Simulation summary

Within LDA, CaCoSn [P4/nmm, No. 129] (remark: doubtful) is found to have an enthalpy of formation of -0.40 eV per atom.

Within RPA@PBEsol, Ni3Ge [Fm-3m, No. 225] (remark: doubtful: it includes the strain energy of another functional's geometry) is found to have an enthalpy of formation of -0.20 eV per atom. In experiments on Ni3Ge (Pm-3m), the formation enthalpy is -0.303 eV/atom.

Within vdW-DF-cx, Pt3Ni [P4/mmm, No. 123] (remark: doubtful: it includes the strain energy of another functional's geometry) is found to have an enthalpy of formation of -0.05 eV per atom.

Within PBEsol, Ti7NbS8 [P-6m2, No. 187] is found to have an enthalpy of formation of -1.59 eV per atom.

MnAu3In [P21/m, No. 11] was studied in r²SCAN+rVV10 (remark: doubtful: it includes the strain energy of another functional's geometry), where its enthalpy of formation equals -0.25 eV per atom.

Cd6S2SeTe3 [P3m1] was studied in r2SCAN, where its enthalpy of formation equals -0.63 eV per atom.

Within r2SCAN, ScPt5In2 [I4/mmm] is found to have an enthalpy of formation of -0.77 eV per atom.

SrY2Te4 [P2/m, No. 10] was studied in r2SCAN, where its enthalpy of formation equals -1.80 eV per atom.

Within SevenNet-l3i5 (machine-learned potential), AgNCO [Cm] (remark: doubtful: it includes the strain energy of another functional's geometry) is found to have an enthalpy of formation of -0.23 eV per atom.

Zn3HgSSe3 [Pm] was studied in r2SCAN, where its enthalpy of formation equals -0.68 eV per atom.

CdPtF6 [P-31c] was studied in HSE06 (remark: doubtful: it includes the strain energy of another functional's geometry), where its enthalpy of formation equals -1.82 eV per atom.

Zr2Sn3S6Se4 [P3m1, No. 156] was studied in rev-vdW-DF2, where its enthalpy of formation equals -0.88 eV per atom.

Within PBEsol, Zn3STe2 [Imm2] is found to have an enthalpy of formation of -0.50 eV per atom.

FeAsP [P2/m, No. 10] was studied in PBEsol, where its enthalpy of formation equals -0.47 eV per atom.

Within rSCAN, CsCl-type ScAs is found to have an enthalpy of formation of -1.02 eV per atom. In the lab, ScAs (Fm-3m) shows a formation enthalpy of -268 kJ/mol (298 K, thermochemical tables).

V3Pd2Pt [P4/mmm] was studied in MS-PBEl, where its enthalpy of formation equals -0.43 eV per atom.

AgCuS6 [C2/m, No. 12] was studied in rev-vdW-DF2, where its enthalpy of formation equals -0.10 eV per atom.

Within HSE06, ScPt2Zn2 [P4/mmm, No. 123] is found to have an enthalpy of formation of -0.80 eV per atom.

TiCo2Ge [Pm-3m, No. 221] was studied in r2SCAN, where its enthalpy of formation equals -0.33 eV per atom. In experiments on TiCo2Ge (Fm-3m), the formation enthalpy is -237.2 kJ/mol (powder, 298 K, high-temperature direct synthesis calorimetry).

NbCo3Ge2 [P4/mmm] was studied in WC (remark: doubtful: it includes the strain energy of another functional's geometry), where its enthalpy of formation equals -0.18 eV per atom.

KNiSbBr2Cl4 [C2, No. 5] was studied in HSE06, where its enthalpy of formation equals -1.21 eV per atom.

Within WC, Fe2ZnAl [I4/mmm] (spins ferromagnetic) (remark: doubtful: it includes the strain energy of another functional's geometry) is found to have an enthalpy of formation of -0.14 eV per atom.

TiW3Co8 [P-4m2, No. 115] was studied in HSE06 (remark: doubtful: it includes the strain energy of another functional's geometry), where its enthalpy of formation equals 0.07 eV per atom.

Within PBEsol, GePb3 [Pmmn] is found to have an enthalpy of formation of 0.31 eV per atom.

BaSrIrO4 [Cmmm, No. 65] was studied in mBEEF (remark: doubtful: it includes the strain energy of another functional's geometry), where its enthalpy of formation equals -2.08 eV per atom.

Within PBEsol, KYbBr3 [Pm-3m, No. 221] is found to have an enthalpy of formation of -2.08 eV per atom.

Within SevenNet-l3i5+D3(BJ) (machine-learned potential), C2N2S3 [Pnma, No. 62] (remark: doubtful: it relaxed to a cell whose proportions differ from the given one's by over 8%) is found to have an enthalpy of formation of 0.32 eV per atom.

Within r2SCAN, SrCuH4 [I4/mcm, No. 140] is found to have an enthalpy of formation of -0.10 eV per atom.

LiLuO2 [I41/amd] was studied in r2SCAN, where its enthalpy of formation equals -3.22 eV per atom.

Ta3W2Mo4 [P-3m1] was studied in r2SCAN, where its enthalpy of formation equals -0.14 eV per atom.

Within SOGGA, SrTaB4 [P6/mmm] is found to have an enthalpy of formation of -0.46 eV per atom.

Within N12, LiCa2RuO6 [I4/m] is found to have an enthalpy of formation of -1.79 eV per atom.